Computed values

Ni2GeSi (P2_1/m, #11) (at 5 GPa) was studied in PET-OMAD-S (machine-learned potential), where its volume equals 12.1 Å³/atom.
Within rev-vdW-DF2, SnMoS4 (P3m1, #156) is found to have a volume of 20.4 Å³/atom.
SiSn (P3m1) was studied in PBE, where its volume equals 27.7 Å³/atom.
RuCuAl4 (P4/mmm) (-1% biaxial strain in the (001) plane) was studied in PBEsol, where its volume equals 16.1 Å³/atom.
Within PET-MAD-S 1.6 (machine-learned potential), Cd5S3Se2 (R3m) (+1.5% uniaxial strain along [0001]) is found to have a volume of 26.8 Å³/atom.
Within PBE+U, SrGd2ZnSe5 (I4/mcm, #140) is found to have a volume of 25.5 Å³/atom.
M'-type yttrium tantalate (-3% biaxial strain in the (100) plane) was studied in MACE-MPA-0 (machine-learned potential), where its volume equals 12.2 Å³/atom. In experiments on unstrained YTaO4 (P2/c), the volume is 12.25 Å³/atom (diffraction).
Cs2Pb2Cl3I3 (Pmm2) (at 1 GPa) was studied in PET-OMAD-S+D3(BJ) (machine-learned potential), where its volume equals 38.4 Å³/atom.
alpha-tungsten disilicide (-0.75% biaxial strain in the (100) plane) was studied in PBE, where its volume equals 13.6 Å³/atom. Measurements on unstrained WSi2 (I4/mmm) find a volume of 13.48 Å³/atom (diffraction).
AgSiF6 (P-1, #2) was studied in PBEsol, where its volume equals 12.4 Å³/atom.
Ca3Hf3Cd2C2 (P-4m2, #115) (-1.5% biaxial strain in the (001) plane) was studied in PBEsol, where its volume equals 20.3 Å³/atom.
CuInC2O6 (R-3) was studied in MACE-MPA-0 (machine-learned potential), where its volume equals 11.1 Å³/atom.
Within LDA, ScZrCo2In (Cmmm, #65) is found to have a volume of 15.8 Å³/atom.
CuAl (Pm-3m, #221) was studied in EAM (force field), where its volume equals 14.0 Å³/atom. In the lab, CuAl (C2/m) shows a volume of 14.03 Å³/atom (diffraction).
Within r²SCAN, RuCo2NiSi8 (Pmmm, #47) (-0.75% biaxial strain in the (001) plane) is found to have a volume of 13.1 Å³/atom.
Within r²SCAN, Ge4SeTe3 (C2/m, #12) is found to have a volume of 25.5 Å³/atom.